DFT results

PBE run on WGeSi (I4mm), -0.75% biaxial strain in the (001) plane (remark: without LO-TO splitting) finished: highest optical phonon frequency at Γ = 357 1/cm
PET-OMAD-S (machine-learned potential) run on AlBN2 (P3m1), -2% biaxial strain in the (0001) plane (remark: without LO-TO splitting) finished: highest optical phonon frequency at Γ = 1161 1/cm
PET-OMat-S (machine-learned potential) run on tetragonal TiWRuCu (P4mm) (remark: without LO-TO splitting) finished: highest optical phonon frequency at Γ = 269 1/cm
MACE-MPA-0 (machine-learned potential) run on TiWRu2 (Pmma) (remark: without LO-TO splitting) finished: highest optical phonon frequency at Γ = 299 1/cm
MACE-MPA-0 (machine-learned potential) run on cubic CuPtNiGa (F4̄3m) (remark: without LO-TO splitting) finished: highest optical phonon frequency at Γ = 189 1/cm
PBEsol run on ordered W₀.₅Mo₀.₅Te₂, 2D sheet, biaxially strained in plane by -2% (remark: without LO-TO splitting) finished: highest optical phonon frequency at Γ = 290 1/cm
MACE-MPA-0 (machine-learned potential) run on orthorhombic ordered SrTi₀.₅Hf₀.₅O₃ (Amm2) (remark: without LO-TO splitting) finished: highest optical phonon frequency at Γ = 778 1/cm
PET-OMAD-S (machine-learned potential) run on quartz (silicon(IV) oxide) (P3₁21), (0001) biaxial strain, ε = +2.25% (remark: without LO-TO splitting) finished: highest optical phonon frequency at Γ = 1128 1/cm; vs experimental value: unstrained SiO2 (P3221): highest zone-centre phonon = 1157 cm⁻¹ (1.5 K, infrared reflectivity fit)
PET-OMat-S (machine-learned potential) run on NbCrN2 (P-6m2) (remark: without LO-TO splitting) finished: highest optical phonon frequency at Γ = 620 1/cm
PET-OMat-S (machine-learned potential) run on Li2MgZnH6 (Fm-3m) (remark: without LO-TO splitting) finished: highest optical phonon frequency at Γ = 1693 1/cm
MACE-MPA-0 (machine-learned potential) run on cubic Li₃Au (Fm3̄m) (remark: without LO-TO splitting) finished: highest optical phonon frequency at Γ = 349 1/cm
EAM (force field) run on hexagonal AgPtAu₂ (P6̄m2) (remark: without LO-TO splitting) finished: highest optical phonon frequency at Γ = 141 1/cm
PBE run on monoclinic NaBiO₂ (C2/c) (remark: without LO-TO splitting) finished: highest optical phonon frequency at Γ = 457 1/cm
PET-MAD-S 1.6 (machine-learned potential) run on titanium(III) nitride (TiN), +1.5% axial strain along [111] at fixed cross-section (remark: without LO-TO splitting) finished: highest optical phonon frequency at Γ = 517 1/cm
CHGNet 0.3.0 (machine-learned potential) run on RuIr (P-6m2), -1.2% biaxial strain in the (0001) plane (remark: without LO-TO splitting) finished: highest optical phonon frequency at Γ = 146 1/cm
LDA run on breithauptite (NiSb) (P63/mmc), +2% uniaxial strain along [0001] (remark: without LO-TO splitting) finished: highest optical phonon frequency at Γ = 245 1/cm